Crystal & Space group & System & Functional & Remark & Result & lab value \\
\hline
Ca₂Pd₃Sn₂ & R3m, No. 160 & neutral Ca vacancy defect (13-fold site), 28-atom cell & DFT-r2SCAN & doubtful: the cell, or its vacuum, may be too small for this result & density of states N(E) averaged over approximately EF ± 0.4 eV 0.516 states/eV per atom & - \\
Hf₃Zr₃Al₂C₂ & Cm, No. 8 & - & DFT-r2SCAN & - & density of states N(E) averaged over approximately EF ± 0.4 eV 0.574 states/eV per atom; mixing enthalpy with respect to Cmcm Zr₃AlC and Cmcm Hf₃AlC 0.749 meV/atom & - \\
La5Cu2Bi & I4/mcm & - & DFT-r2SCAN & - & density of states N(E) averaged over approximately EF ± 0.4 eV 1.117 states/eV per atom & - \\
V2Ru3Zn & P4/mmm & Au substituting for Ru (next to 6 Ru and 8 V), 1 in 12 & DFT-r2SCAN & - & density of states N(E) averaged over approximately EF ± 0.4 eV 0.594 states/eV per atom & - \\
Ti₃Co₄Ge₄ & Immm, No. 71 & - & DFT-r2SCAN & - & density of states N(E) averaged over approximately EF ± 0.4 eV 0.708 states/eV per atom & - \\
Co₃NiGe₈ & C2, No. 5 & neutral Ge vacancy defect (site 2 of 4), 36-atom cell & DFT-PBEsol & - & density of states N(E) averaged over approximately EF ± 0.4 eV 0.450 states/eV per atom & - \\
Y₃Au₂Al₃ & P31m, No. 157 & Cd on the Au site, 1 in 6 & DFT (LDA) & - & density of states N(E) averaged over approximately EF ± 0.4 eV 0.732 states/eV per atom & - \\
Hf2CSi & P63/mmc & - & r²SCAN+D3(BJ)-ATM & - & density of states N(E) averaged over approximately EF ± 0.4 eV 0.338 states/eV per atom & - \\
Sc₄Zn₃Al & R3̄m, No. 166 & neutral Sc-on-Zn antisite defect (site 1 of 2), 32-atom cell & r²SCAN+D3(BJ) & - & density of states N(E) averaged over approximately EF ± 0.4 eV 0.819 states/eV per atom & - \\
ScRhNiSi3 & C2/m & Ga substituting for Si (3-fold site), 1 in 24 & DFT-HSE06 & - & density of states N(E) averaged over approximately EF ± 0.4 eV 0.283 states/eV per atom & - \\
CaV₂O₄ & Cmcm, No. 63 & - & r²SCAN+rVV10 & - & density of states N(E) averaged over approximately EF ± 0.4 eV 0.402 states/eV per atom; spin polarization near the Fermi level 98.99 %; maximum spin magnetic moment on a single atom 1.601 Bohr magnetons & CaV2O4 (monoclinic distorted CaFe2O4-type, P21/c): ordered moment 0.97 μB (single crystal, for V, 6 K, single-crystal neutron diffraction) \\
NbAu₂ & P6/mmm, No. 191 & Y on the Nb site, 1 in 9 & vdW-DF-cx & - & density of states N(E) averaged over approximately EF ± 0.4 eV 0.349 states/eV per atom & - \\